We ran B3LYP on thortveitite-type Lu<sub>2</sub>Si<sub>2</sub>O<sub>7</sub> (lattice parameters set to Sc<sub>2</sub>Si<sub>2</sub>O<sub>7</sub> values) and found that its theoretical energy gap is 7.16 eV. In the lab, unstrained Lu2Si2O7 (C2/m) shows an optical gap of 7.15 eV (10 K, exciton peak in synchrotron VUV luminescence excitation).

We ran DFT-LDA on In<sub>4</sub>ZnCdO<sub>8</sub> in F-43m and found that its average electron effective mass is 0.18 m_0.

We ran rev-vdW-DF2 on BiAgNCl in R3m and found that its formation energy from the elements is 0.08 eV atom⁻¹.

We ran GFN1-xTB (tight binding) on AlGa<sub>3</sub>O<sub>6</sub> in R3 ([0001] axis strained uniaxially by +0.75%) and found that its total energy per atom referenced to zero strain is 0.331 meV/atom and its uniaxial normal stress (compression negative) is 1.378 GPa.

When NiPtCoFe in Pmmm is calculated with PET-OMat-S (machine-learned potential), the B<sub>0</sub> is 178 GPa.

We ran HSE06@PBE on ZnHgS<sub>2</sub> in Cm and found that its theoretical smallest valence-to-conduction band gap at the same k-point is 1.455 eV.

We ran DFT (PBE) on CuAu-ordered GaAlAs<sub>2</sub> in P-4m2 (ε<sub>biax</sub> = +3% in the (110) plane) and found that its volume is 24.4 Å³ per atom.

We ran r2SCAN meta-GGA on a sheet of HfSnS2Se2 and found that its unit-cell parameter a is 3.721 Å, its b lattice parameter is 6.538 Å, its average nearest-neighbor distance is 2.579 Å, its geometric thickness (center to center of the outermost atoms) is 3.028 Å, its shortest S–neighbor distance in the first coordination shell is 2.509 Å and its maximum first-shell bond length around sulfur is 2.736 Å.

When Hg2SeTe in P3m1 (+3% uniaxial strain along [11-20], other dimensions held) is calculated with DFT (PBEsol) (remark: without LO-TO splitting), the highest Γ-point phonon frequency is 153 cm^-1.

We ran DFT (PBE) on GaN and found that its volume is 11.8 Å³ per atom. In experiments on GaN (P63mc), the volume is 11.52 Å³/atom (diffraction).

We ran DFT-LDA on NbN in I4<sub>1</sub>md and found that its B<sub>0</sub> is 355 GPa. Experimentally, NbN (hexagonal epsilon, P63/mmc) has a bulk modulus of 373 GPa (ceramic, 300 K, ultrasonic measurements).

We ran rigid-ion Morse (force field) on ZrGeSi<sub>4</sub>O<sub>12</sub> in C2 and found that its volume is 13.9 Å³ per atom.

We ran r2SCAN meta-GGA on B2 AlRu in Pm-3m (ε<sub>biax</sub> = +1.2% in the (001) plane) and found that its volume is 13.4 Å³ per atom. When unstrained AlRu (Pm-3m) is measured, the volume is 13.39 Å³/atom (diffraction).

We ran GFN1-xTB (tight binding) on Ga<sub>3</sub>NO<sub>3</sub> in R-3m and found that its volume is 11.3 Å³ per atom.

When NbTa<sub>2</sub>C<sub>3</sub> in Immm is calculated with RPBE, the theoretical energy gap is 0.00 eV.

We ran DFT-LDA on W<sub>2</sub>SbP<sub>2</sub> in P6<sub>3</sub>/mmc (remark: doubtful: it includes the strain energy of another functional's geometry) and found that its formation energy from the elements is 0.10 eV atom⁻¹.